Ba2NbN3 in C2/c, electrons by r²SCAN + SOC → S (300 K, doping 1e+18 cm⁻³) -520 μV/K, S (300 K, doping 1e+19 cm⁻³) -324 μV/K, S (300 K, doping 1e+20 cm⁻³) -141 μV/K, S (300 K, doping 1e+21 cm⁻³) -37 μV/K
ZnInGaTeSe3 in P1, electron carriers by r²SCAN + SOC → maximum power factor divided by relaxation time at 300 K with a Seebeck coefficient magnitude of at least 100 μV/K 1.6 ×10¹⁰ W/(m K² s), maximum power factor divided by relaxation time at 600 K with a Seebeck coefficient magnitude of at least 100 μV/K 6.9 ×10¹⁰ W/(m K² s), maximum power factor divided by relaxation time at 900 K with a Seebeck coefficient magnitude of at least 100 μV/K 18 ×10¹⁰ W/(m K² s)
Sr6MnN5 in P6_3/mcm, at 300 K by r2SCAN → intragrain lattice thermal conductivity along a for a grain size of 100 nm 1.8 W/mK, intragrain lattice thermal conductivity along b for a grain size of 100 nm 1.8 W/mK, phonon thermal conductivity in the c direction inside one 100 nm grain 2.1 W/mK
MnIn2SnO6 in R3 by r²SCAN+U → rms thermal displacement of O atoms parallel to c at 298 K 0.082 angstrom, u_rms of O perpendicular to c at 298 K 0.074 angstrom
Li2W2O7 in P-1, electrons by HSE06 + SOC (remark: The electrons are so heavy that they may hop rather than move in bands, which the calculation assumes) → maximum power factor divided by relaxation time at 300 K 3.9 ×10¹⁰ W/(m K² s), maximum power factor divided by relaxation time at 600 K 4.0 ×10¹⁰ W/(m K² s), maximum power factor divided by relaxation time at 900 K 3.7 ×10¹⁰ W/(m K² s)
La3Y5O12 in P1 by r2SCAN (remark: signs depend on the cell's orientation) → piezoelectric coefficient e21 0.00 C/m2, piezoelectric coefficient e22 -0.03 C/m2, piezoelectric coefficient e23 0.10 C/m2, piezoelectric coefficient e24 0.02 C/m2, piezoelectric coefficient e25 0.02 C/m2, piezoelectric coefficient e26 0.06 C/m2
triple perovskite barium nickel niobate, at 600 K by r²SCAN+U → 50% thermal conductivity accumulation frequency 62 cm^-1, 90% thermal conductivity accumulation frequency 300 cm^-1
calcium pyroantimonate (Ca2Sb2O7) in Imma, electron carriers by HSE06 + SOC → maximum power factor divided by relaxation time at 300 K 2.4 ×10¹⁰ W/(m K² s), maximum power factor divided by relaxation time at 600 K 6.7 ×10¹⁰ W/(m K² s), maximum power factor divided by relaxation time at 900 K 12 ×10¹⁰ W/(m K² s)
Ba3Te2Se in P-3m1 by r²SCAN+rVV10 → Ba-projected ⟨ω_ph⟩ 83 cm^-1, Te-projected ⟨ω_ph⟩ 85 cm^-1, Se-projected ⟨ω_ph⟩ 102 cm^-1
B-Nb2O5 in C2/c by r2SCAN → mean α_L (100 K) 0.9 ppm/°C, mean α_L (200 K) 2.7 ppm/°C, mean α_L (300 K) 3.8 ppm/°C, mean α_L (400 K) 4.3 ppm/°C, mean α_L (500 K) 4.6 ppm/°C, mean α_L (700 K) 4.9 ppm/°C; vs lab value: Nb2O5 (P2/m): linear thermal expansion coefficient = 3.73 10⁻⁶/K (powder, 295 to 1273 K, high-temperature X-ray diffraction)
Ca2ZnHfS5 in Cmc2_1 by r2SCAN → rms displacement of Hf along the a axis at 298 K 0.084 angstrom, rms vibrational amplitude of Hf in the b direction at 298 K 0.089 angstrom, rms thermal displacement of Hf atoms parallel to c at 298 K 0.100 angstrom, rms displacement of S along the a axis at 298 K 0.088 angstrom, rms vibrational amplitude of S in the b direction at 298 K 0.094 angstrom, rms thermal displacement of S atoms parallel to c at 298 K 0.100 angstrom
calcium pyroselenite (CaSe2O5) in Pbcn by r2SCAN → mean Ca on-site force constant 139 N/m, mean Se on-site force constant 533 N/m, mean O on-site force constant 227 N/m
lithium triniobate (LiNb3O8) in Cm by r2SCAN → mean Li on-site force constant 50 N/m, mean Nb on-site force constant 517 N/m, mean O on-site force constant 227 N/m
ScAu4 in I4/m by PBEsol + SOC → transition temperature T_c calculated with μ* set to 0.10 0.00 K, transition temperature T_c calculated with μ* set to 0.16 0.00 K
TiSnF6 in C2/c, p-type carriers by HSE06 + SOC → S (600 K, doping 1e+18 cm⁻³) 724 μV/K, S (600 K, doping 1e+19 cm⁻³) 525 μV/K, S (600 K, doping 1e+20 cm⁻³) 329 μV/K, S (600 K, doping 1e+21 cm⁻³) 143 μV/K
HgCd7Te8 in F-43m by HSE06 + SOC → Seebeck coefficient S (undoped, DOS scattering, 600 K) -829 μV/K, Seebeck coefficient S (undoped, DOS scattering, 900 K) -550 μV/K
KNaEuTaO5 in P4/nmm, at 300 K by r2SCAN → intragrain lattice thermal conductivity along a for a grain size of 100 nm 2.6 W/mK, intragrain lattice thermal conductivity along b for a grain size of 100 nm 2.6 W/mK, phonon thermal conductivity in the c direction inside one 100 nm grain 1.6 W/mK
B2 ScAg in Pm-3m by r2SCAN → phonon energy ħω below which 50% of the resistivity ρ(77 K) arises 6.7 meV
BaCa2ZnSe4 in Cmcm by r²SCAN+rVV10 (remark: has imaginary modes; without LO-TO splitting) → top zone-centre optical mode 256 cm^-1
Ag2Zn2TeO6 in C2/m by r²SCAN + SOC (remark: The undoped crystal's own electrons and holes change the coefficient by 10 μV/K or more up to 10¹⁸ per cm³ at 900 K, and the second set's often at heavier doping and lower temperature too. Those values hang on the gap, and on giving electrons and holes the same relaxation time. r2SCAN usually makes a gap too narrow. HSE06 gives these bands a gap of 2.12 eV) → S (undoped, 600 K) -581 μV/K, S (undoped, 900 K) -408 μV/K
Zn2GeF8 in C2/m, at 300 K by r2SCAN → frequency below which phonons contribute 50% of κ_L in 100 nm grains 66 cm^-1, frequency below which phonons contribute 90% of κ_L in 100 nm grains 236 cm^-1
Mg2Cd2TeSe3 in C2 by r2SCAN → Kurtz–Perry effective second-harmonic generation coefficient d_KP 13.4 pm/V, max. d_SHG (all polarizations parallel) 18.5 pm/V, nonlinear optical Miller delta δ_M 0.156 pm/V
Sr3Al2Sn2 in Immm by r2SCAN → TCR at 300 K 0.35 % per K, ρ(77 K) 14 uOhm cm, 8 nm wire resistivity at 300 K along the best of three axes 73 uOhm cm, current-weighted electron mean free path at 300 K 6.7 nm, Drude lifetime τ_D at T = 300 K 12 fs, Wiedemann–Franz electronic thermal conductivity at 300 K 9.3 W/mK
AgB3O5 in Pna2_1, electron carriers by HSE06 + SOC → S (300 K, doping 1e+18 cm⁻³) -483 μV/K, S (300 K, doping 1e+19 cm⁻³) -288 μV/K, S (300 K, doping 1e+20 cm⁻³) -118 μV/K, S (300 K, doping 1e+21 cm⁻³) -29 μV/K
Ba2Sr2BiSbO in I4mm by r²SCAN and r²SCAN+rVV10 (remark: signs depend on the cell's orientation) → ionic part of the EO coefficient r13 3.57 pm/V, ionic part of the EO coefficient r33 -0.86 pm/V, ionic part of the EO coefficient r51 0.50 pm/V
BaSnS2 in P2_1/c, p-type carriers by r²SCAN + SOC → S (900 K, doping 1e+18 cm⁻³) 673 μV/K, S (900 K, doping 1e+19 cm⁻³) 475 μV/K, S (900 K, doping 1e+20 cm⁻³) 283 μV/K, S (900 K, doping 1e+21 cm⁻³) 114 μV/K
TlCdBr3 in Pnma by r²SCAN+rVV10 → theoretical smallest direct band-gap energy E_g,dir 3.15 eV, theoretical band-gap energy (incl. SOC) 2.84 eV
Ba6Te3Se2S in C2/m, at 600 K by r²SCAN+rVV10 → lattice thermal conductivity κ_L 1.9 W/mK, κ_lat without phonon-isotope scattering 1.9 W/mK, lattice thermal conductivity at a grain size of 100 nm 1.5 W/mK, lattice heat diffusivity 1.8 mm²/s, constant-volume heat capacity 1.06 MJ/(m³ K), mode-heat-capacity-weighted average anharmonic linewidth as a percentage of frequency 3.7
SnGeTe3 in P-31m, at 300 K by r²SCAN+rVV10 → frequency below which phonons contribute 50% of κ_L in 100 nm grains 35 cm^-1, frequency below which phonons contribute 90% of κ_L in 100 nm grains 73 cm^-1
Ba2SrTi2O7 in I4/mmm, p-type carriers by HSE06 + SOC → S (300 K, doping 1e+18 cm⁻³) 796 μV/K, S (300 K, doping 1e+19 cm⁻³) 597 μV/K, S (300 K, doping 1e+20 cm⁻³) 399 μV/K, S (300 K, doping 1e+21 cm⁻³) 202 μV/K
CsCr5Se8 in C2/m by r2SCAN → mean Cs on-site force constant 31 N/m, mean Cr on-site force constant 155 N/m, mean Se on-site force constant 120 N/m
YPt2Sn in P6_3/mmc by PBEsol + SOC → phonon cutoff energy 24 meV